{"formula": "C15 CaAl2", "sg": "Fd-3m", "experimental value": "bulk modulus 47 GPa", "xc": "PET-OMAD-S (machine-learned potential)", "K0 [GPa]": 54}
{"formula": "hexagonal ordered W0.5Mo0.5NF", "sg": "P-6m2", "xc": "LDA", "mean density of states in a window of roughly ±0.2 eV centred on EF [states/eV per atom]": 1.211}
{"formula": "trigonal Cd2OTe", "sg": "P3m1", "case": "at 4 GPa", "xc": "PBE", "mean density of states in a window of roughly ±0.2 eV centred on EF [states/eV per atom]": 0.249}
{"formula": "CuPt-type GaCuS2", "experimental value": "GaCuS2 (I-42d): volume 18.75 Å³/atom (diffraction)", "xc": "MACE-MPA-0 (machine-learned potential)", "average volume per atom [A^3/atom]": 17.7}
{"formula": "monoclinic Mo3TiC4", "sg": "C2/m", "xc": "WC", "mean density of states in a window of roughly ±0.2 eV centred on EF [states/eV per atom]": 0.439}
{"formula": "Ta2N", "sg": "P-3m1", "xc": "PBE", "mean density of states in a window of roughly ±0.2 eV centred on EF [states/eV per atom]": 0.388, "mean magnitude of the group velocity on the Fermi surface [10⁵ m/s]": 6.488}
{"formula": "ferroelectric orthorhombic ZrO2", "case": "(100) biaxial strain, ε = -3.6%", "xc": "PBE", "strain energy per atom [meV atom⁻¹]": 36.84, "mean in-plane stress σ∥ (positive = tensile) [GPa]": -13.60}
{"formula": "B1 AlN", "experimental value": "AlN (P63mc): volume 10.43 Å³/atom (diffraction)", "xc": "rSCAN", "average volume per atom [A^3/atom]": 8.2}
{"formula": "ordered W0.5Mo0.5O3", "case": "two-dimensional (2D) nanosheet, in-plane εxx = εyy = +2.4%", "xc": "r2SCAN", "calculated Eg^dir [eV]": 3.076}
{"formula": "Ti3N2O3", "sg": "Cmc21", "xc": "PBE", "reciprocal of the direction-averaged inverse hole effective mass [m0]": 1.802}
{"formula": "monoclinic AlYSc2O6", "sg": "Cm", "xc": "MACE-MPA-0 (machine-learned potential)", "enthalpy of formation [eV per atom]": -3.43}
{"formula": "CuPt-ordered InAs0.5Sb0.5", "sg": "R3m", "case": "(10-10) biaxial strain, ε = -0.5%", "xc": "PBEsol", "remark": "doubtful", "mean density of states in a window of roughly ±0.2 eV centred on EF [states/eV per atom]": 0.035}
{"formula": "tetragonal ordered Sn0.25Si0.25Ge0.5", "sg": "I-42d", "case": "+3% equibiaxial strain in (001), other strain components zero", "xc": "GFN1-xTB (tight binding)", "strain energy per atom [meV atom⁻¹]": 21.16, "mean in-plane stress σ∥ (positive = tensile) [GPa]": 4.112}
{"formula": "tetragonal HfBa2O4", "sg": "I4/mmm", "case": "-2% axial strain in the [001] direction", "xc": "PBEsol", "average volume per atom [A^3/atom]": 16.3}
{"formula": "monoclinic ordered SnSe1.5S0.5", "sg": "Cm", "xc": "LDA", "remark": "doubtful: the gap is so narrow that the bands may be crossed or inverted", "calculated Eg^dir [eV]": 0.401}
{"formula": "Sr2MgMoO6", "sg": "I4/m", "case": "-2.4% uniaxial strain along [100]", "experimental value": "unstrained Sr2MgMoO6 (P-1): volume 12.27 Å³/atom (diffraction)", "xc": "PET-OMat-S (machine-learned potential)", "average volume per atom [A^3/atom]": 12.5}
{"formula": "tetragonal FeBiO2S", "sg": "P4mm", "case": "+3% axial strain in the [110] direction", "xc": "PBE", "largest local magnetic moment (spin contribution) [μ_B]": 3.417, "strain energy per atom [meV atom⁻¹]": 7.526, "uniaxial stress (+ tensile, − compressive) [GPa]": 4.823}
{"formula": "monoclinic ordered W0.125Mo0.875", "sg": "P2/m", "case": "(100) biaxial strain, ε = -2.4%", "xc": "PBE", "mean density of states in a window of roughly ±0.2 eV centred on EF [states/eV per atom]": 0.622}
{"formula": "BaGeBr4", "sg": "P4/nmm", "xc": "rev-vdW-DF2", "reciprocal of the direction-averaged inverse hole effective mass [m0]": 0.922}
{"formula": "cubic ZrSiO4", "sg": "F-43m", "case": "lattice parameters set to GeSiO4 values", "xc": "PBEsol", "conduction-band effective mass [m0]": 0.66}
{"formula": "B2 AlIr", "sg": "Pm-3m", "xc": "PBE", "K0 [GPa]": 231}
{"formula": "LaLuGeI2", "case": "sheet, +1.2% biaxial strain in its plane", "xc": "PBEsol", "remark": "doubtful", "ionization energy [eV]": 4.63}
{"formula": "IrGe", "sg": "Pnma", "case": "-0.5% biaxial strain in the (001) plane", "xc": "TPSS", "mean density of states in a window of roughly ±0.2 eV centred on EF [states/eV per atom]": 0.524, "strain energy per atom [meV atom⁻¹]": 0.563, "mean in-plane stress σ∥ (positive = tensile) [GPa]": -1.269}
{"formula": "half-Heusler CoTiAs", "xc": "PBEsol", "K0 [GPa]": 181}